Calculated properties

We ran r²SCAN on BAl4P4As in I-4 and found that its volume is 18.8 Å³/atom.
When MnIr2 in C2/m is calculated with MACE-MPA-0 (machine-learned potential) (remark: not the ground state), the lowest optical phonon at the zone centre (negative if imaginary) is 84.57 cm⁻¹.
When RbSrRhF6 in F-43m is calculated with RS-DDH, the theoretical band gap is 6.97 eV.
We ran r²SCAN on PbCdSeTe in P-4m2 and found that its hole mass (harmonic mean over directions) is 0.594 m_e.
We ran r²SCAN on KInPo in P21/m and found that its formation energy is -0.72 eV/atom.
We ran TM on MgCd2Te3 in Cm (Cm order) (remark: doubtful: it includes the strain energy of another functional's geometry) and found that its energy relative to the Cc order is 0.050 meV/atom.
We ran GGA-PBEsol on MgTa2O6 in P42/mnm (-3% uniaxial strain along [110]) and found that its volume is 11.1 Å³/atom. Measurements on unstrained MgTa2O6 (P42/mnm) find a volume of 11.38 Å³/atom (diffraction).
When Cs3RbBr4 in Im-3m is calculated with rev-vdW-DF2 (remark: without LO-TO splitting), the highest zone-center phonon is 97 cm-1.